## K3BiTe3 in P213
hybrid DFT (HSE06) results
theoretical least direct gap: 2.20 eV
theoretical band gap with spin-orbit coupling: 1.72 eV

## CsYAgTe3 in Cmcm, (152)-oriented surface
r2SCAN+rVV10 results
work function: 4.65 eV

## PbBiTe4 in R-3m
r2SCANh results
volume: 35.8 Å³/atom

## Sn2P2Se6 in R-3, temperature: 600, bands: hse06, carriers: holes, doping: 19
AMSET without the carriers' screening of phonons (r2SCAN's bands fitted to HSE06's, with spin-orbit coupling) results
Seebeck coefficient with 10¹⁹ holes per cm³ at 600 K by AMSET: 482 μV/K
peak power factor with holes at 600 K by AMSET: 11.9 μW/(cm K²)
peak power factor with holes at 600 K by AMSET along the best axis: 17.2 μW/(cm K²)
ratio of the best axis's peak power factor with holes at 600 K by AMSET to the worst axis's at that doping: 12.4
peak figure of merit with holes at 600 K for an assumed lattice: 0.57

## WSeS in Pm
hybrid DFT (HSE06) results
theoretical band gap: 1.58 eV
experiment: WSeS (P3m1): optical gap 1.89 eV (film, 1 layer, 4 K, reflectance contrast and photoluminescence)

## Ho2Al in Pnma, (101) surface
DFT (r2SCAN) results
surface energy: 1.23 J/m2

## CuHg2AlTe4 in Pmn21, temperature: 300, bands: hse06, carriers: electrons, doping: 19
AMSET without the carriers' screening of phonons (r2SCAN's bands fitted to HSE06's, with spin-orbit coupling) results
mobility of electrons at 300 K by AMSET: 793 cm²/(V s)
mobility of electrons at 300 K by AMSET along the second-best axis: 738 cm²/(V s)
share of polar phonons in the pure crystal's scattering of electrons at 300 K: 98 %
rate at which polar phonons scatter electrons in the pure crystal at 300 K: 26.1 per ps
mobility with 10¹⁹ electrons per cm³ at 300 K by AMSET: 457 cm²/(V s)
conductivity with 10¹⁹ electrons per cm³ at 300 K by AMSET: 732 S/cm

## La2Si2O7 in Pnma, (210)-oriented surface
DFT (r2SCAN) results
surface energy: 0.95 J/m2